DFT results

KTlCdSe2 (C2/m) by r²SCAN+rVV10 shifted to the HSE06 gap => refractive index n (λ → ∞) 2.43, ε<sub>∞</sub> 5.91, index of refraction at 589 nm 2.70, long-wavelength birefringence 0.091, 589 nm birefringence 0.216, direct optical absorption onset E<sub>onset</sub> at 1 μm⁻¹ 2.31 eV
lead bismuth iron oxide (Pb<sub>2</sub>BiFeO<sub>6</sub>) (C2/m, No. 12) by r²SCAN+U shifted to the HSE06 gap => refractive index n (λ → ∞) 2.62, ε<sub>∞</sub> 6.87, index of refraction at 589 nm 2.94, long-wavelength birefringence 0.119, 589 nm birefringence 0.247, direct optical absorption onset E<sub>onset</sub> at 1 μm⁻¹ 2.17 eV
AlPo (P63/mmc) by r²SCAN+rVV10 shifted to the HSE06 gap => refractive index n (λ → ∞) 3.01, ε<sub>∞</sub> 9.07, index of refraction at 589 nm 3.50, long-wavelength birefringence 0.184, 589 nm birefringence 0.398, direct optical absorption onset E<sub>onset</sub> at 1 μm⁻¹ 1.82 eV
potassium lead bromide (KPb<sub>2</sub>Br<sub>5</sub>) (I4/mcm, No. 140) by r²SCAN shifted to the HSE06 gap + spin-orbit coupling => refractive index n (λ → ∞) 2.25, ε<sub>∞</sub> 5.07, index of refraction at 589 nm 2.39, long-wavelength birefringence 0.067, 589 nm birefringence 0.081, Abbe number (ν<sub>d</sub>) 11; vs experimental value: KPb2Br5 (monoclinic, P21/c): refractive index = 2.189 (at 630 nm, least principal value)
indium protactinium selenide (InPaSe<sub>3</sub>) (Cmcm, No. 63) by r²SCAN+rVV10 shifted to the HSE06 gap => refractive index n (λ → ∞) 3.00, ε<sub>∞</sub> 8.98, index of refraction at 589 nm 3.94, long-wavelength birefringence 0.171, 589 nm birefringence 0.266, direct optical absorption onset E<sub>onset</sub> at 1 μm⁻¹ 1.85 eV
C<sub>9</sub>H<sub>12</sub>OS<sub>5</sub> (P-1, No. 2) by r²SCAN+rVV10 shifted to the HSE06 gap => refractive index n (λ → ∞) 1.95, ε<sub>∞</sub> 3.80, index of refraction at 589 nm 2.04, long-wavelength birefringence 0.330, 589 nm birefringence 0.462, Abbe number (ν<sub>d</sub>) 10
K4Y3NpSe8 (R-3m) by r²SCAN+rVV10 shifted to the HSE06 gap => refractive index n (λ → ∞) 2.26, ε<sub>∞</sub> 5.09, index of refraction at 589 nm 2.50, long-wavelength birefringence 0.176, 589 nm birefringence 0.473, direct optical absorption onset E<sub>onset</sub> at 1 μm⁻¹ 2.11 eV
PbCsBr<sub>2</sub>Cl (Cmcm, No. 63) by r²SCAN+rVV10 shifted to the HSE06 gap => refractive index n (λ → ∞) 1.96, ε<sub>∞</sub> 3.83, index of refraction at 589 nm 2.03, long-wavelength birefringence 0.061, 589 nm birefringence 0.070, Abbe number (ν<sub>d</sub>) 19
HoKSiS<sub>4</sub> (P2<sub>1</sub>, No. 4) by r²SCAN shifted to the HSE06 gap => refractive index n (λ → ∞) 2.13, ε<sub>∞</sub> 4.52, index of refraction at 589 nm 2.20, long-wavelength birefringence 0.085, 589 nm birefringence 0.101, Abbe number (ν<sub>d</sub>) 21
Rb2SrMnBr6 (Fm-3m) by r²SCAN+U+rVV10 shifted to the HSE06 gap => refractive index n (λ → ∞) 1.74, ε<sub>∞</sub> 3.04, index of refraction at 589 nm 1.78, Abbe number (ν<sub>d</sub>) 32, direct optical absorption onset E<sub>onset</sub> at 1 μm⁻¹ 5.07 eV, computed onset–gap separation (E<sub>onset</sub> − E<sub>gap</sub>) 0.15 eV
Pb<sub>2</sub>As<sub>3</sub>O<sub>6</sub>Br (P2<sub>1</sub>/m, No. 11) by r²SCAN shifted to the HSE06 gap => refractive index n (λ → ∞) 2.04, ε<sub>∞</sub> 4.17, index of refraction at 589 nm 2.10, long-wavelength birefringence 0.060, 589 nm birefringence 0.066, Abbe number (ν<sub>d</sub>) 24
Hg<sub>2</sub>SICl (C2/m, No. 12) by r²SCAN+rVV10 shifted to the HSE06 gap => refractive index n (λ → ∞) 2.35, ε<sub>∞</sub> 5.51, index of refraction at 589 nm 2.56, long-wavelength birefringence 0.217, 589 nm birefringence 0.251, direct optical absorption onset E<sub>onset</sub> at 1 μm⁻¹ 2.26 eV
vanadium oxide (VO<sub>2</sub>) (Pbca, No. 61) by r²SCAN+U shifted to the HSE06 gap => refractive index n (λ → ∞) 2.65, ε<sub>∞</sub> 7.00, index of refraction at 589 nm 3.14, long-wavelength birefringence 0.330, 589 nm birefringence 0.535, direct optical absorption onset E<sub>onset</sub> at 1 μm⁻¹ 2.13 eV; vs experimental value: VO2 (P21/c): refractive index = 2.51 (at 630 nm), electronic permittivity = 12 (295 K, infrared micro-transmission)
AlBaIO<sub>6</sub> (P312, No. 149) by r²SCAN shifted to the HSE06 gap => refractive index n (λ → ∞) 1.76, ε<sub>∞</sub> 3.11, index of refraction at 589 nm 1.79, long-wavelength birefringence 0.014, 589 nm birefringence 0.016, Abbe number (ν<sub>d</sub>) 47
CsNpSnSe3 (P21/m) by r²SCAN+rVV10 shifted to the HSE06 gap => refractive index n (λ → ∞) 2.54, ε<sub>∞</sub> 6.43, index of refraction at 589 nm 2.81, long-wavelength birefringence 0.500, 589 nm birefringence 0.573, direct optical absorption onset E<sub>onset</sub> at 1 μm⁻¹ 1.86 eV
V<sub>2</sub>MnAg<sub>2</sub>SrO<sub>8</sub> (C2/c, No. 15) by r²SCAN+U shifted to the HSE06 gap => refractive index n (λ → ∞) 2.15, ε<sub>∞</sub> 4.60, index of refraction at 589 nm 2.23, long-wavelength birefringence 0.061, 589 nm birefringence 0.067, Abbe number (ν<sub>d</sub>) 16
potassium zinc phosphide (K<sub>4</sub>ZnP<sub>2</sub>) (R-3m, No. 166) by r²SCAN+rVV10 shifted to the HSE06 gap => refractive index n (λ → ∞) 2.19, ε<sub>∞</sub> 4.82, index of refraction at 589 nm 2.53, long-wavelength birefringence 0.468, 589 nm birefringence 0.751, direct optical absorption onset E<sub>onset</sub> at 1 μm⁻¹ 2.47 eV
NiMn15O32 (R-3m) by r²SCAN+U shifted to the HSE06 gap => refractive index n (λ → ∞) 2.45, ε<sub>∞</sub> 6.02, index of refraction at 589 nm 2.61, long-wavelength birefringence 0.020, 589 nm birefringence 0.035, Abbe number (ν<sub>d</sub>) 12
tantalum fluoride (TaF<sub>5</sub>) (C2/m, No. 12) by r²SCAN+rVV10 shifted to the HSE06 gap => refractive index n (λ → ∞) 1.57, ε<sub>∞</sub> 2.47, index of refraction at 589 nm 1.58, long-wavelength birefringence 0.058, 589 nm birefringence 0.061, Abbe number (ν<sub>d</sub>) 66
PaSbSe<sub>4</sub> (C2/m, No. 12) by r²SCAN+rVV10 shifted to the HSE06 gap => refractive index n (λ → ∞) 3.06, ε<sub>∞</sub> 9.34, index of refraction at 589 nm 3.63, long-wavelength birefringence 0.655, 589 nm birefringence 1.067, direct optical absorption onset E<sub>onset</sub> at 1 μm⁻¹ 2.11 eV
ytterbium hafnium hydride (Yb<sub>2</sub>HfH<sub>8</sub>) (Imm2, No. 44) by r²SCAN shifted to the HSE06 gap => refractive index n (λ → ∞) 3.24, ε<sub>∞</sub> 10.5, index of refraction at 589 nm 3.99, long-wavelength birefringence 0.277, 589 nm birefringence 0.319, direct optical absorption onset E<sub>onset</sub> at 1 μm⁻¹ 1.49 eV
rubidium strontium manganese fluoride (Rb<sub>4</sub>SrMn<sub>3</sub>F<sub>12</sub>) (Im-3m, No. 229) by r²SCAN+U shifted to the HSE06 gap => refractive index n (λ → ∞) 1.48, ε<sub>∞</sub> 2.19, index of refraction at 589 nm 1.49, Abbe number (ν<sub>d</sub>) 81, direct optical absorption onset E<sub>onset</sub> at 1 μm⁻¹ 6.55 eV, computed onset–gap separation (E<sub>onset</sub> − E<sub>gap</sub>) 1.56 eV
ordered Cs<sub>0.4</sub>Rb<sub>0.6</sub>Br (C2/m, No. 12) by r²SCAN+rVV10 shifted to the HSE06 gap => refractive index n (λ → ∞) 1.61, ε<sub>∞</sub> 2.58, index of refraction at 589 nm 1.63, long-wavelength birefringence 0.010, 589 nm birefringence 0.010, Abbe number (ν<sub>d</sub>) 37
Pb2ScPaO6 (C2/m, No. 12) by r²SCAN shifted to the HSE06 gap => refractive index n (λ → ∞) 2.33, ε<sub>∞</sub> 5.41, index of refraction at 589 nm 2.42, long-wavelength birefringence 0.063, 589 nm birefringence 0.080, Abbe number (ν<sub>d</sub>) 19